We ran PBE+D4 on Zn₂MgO₃ (space group P3̄m1) (under an applied pressure of 3 GPa) and found that its average volume per atom is 9.6 Å^3/atom. When ordered Al₀.₇₅In₀.₂₅ (space group I4/mmm) ((001)-plane biaxial strain: +1%) is calculated with LDA (remark: doubtful: the k-mesh, or the interpolation on it, may be too coarse), the average volume per atom is 18.2 Å^3/atom. We ran PBE+D3(BJ) on alpha-SnO (space group P4/nmm) (-1.2% biaxial strain in the (001) plane) and found that its average volume per atom is 17.2 Å^3/atom. In the lab, unstrained SnO (P4/nmm) shows a volume of 18.13 Å³/atom (296 K, diffraction). We ran MACE-MPA-0 (machine-learned potential) on ordered Mg₀.₂₅Cd₀.₂₅Zn₀.₅O (space group Pm) and found that its average volume per atom is 17.4 Å^3/atom. When Li4NCl (space group R-3m) (-2% biaxial strain in the (0001) plane) is calculated with PBE, the average volume per atom is 12.4 Å^3/atom. We ran LDA on layered MnLi₂O₃ (space group C2/m) ((001)-plane biaxial strain: -3%) and found that its average volume per atom is 7.4 Å^3/atom. Experiment gives unstrained MnLi2O3 (C2/m) a volume of 8.24 Å³/atom (diffraction). We ran PBEsol on ordered Ge₀.₅Si₀.₅O₂ (space group C222₁) ((010)-plane biaxial strain: -1%) and found that its average volume per atom is 14.3 Å^3/atom. We ran r2SCAN on Zr2TiPtSi4 (space group Pm) and found that its average volume per atom is 16.1 Å^3/atom.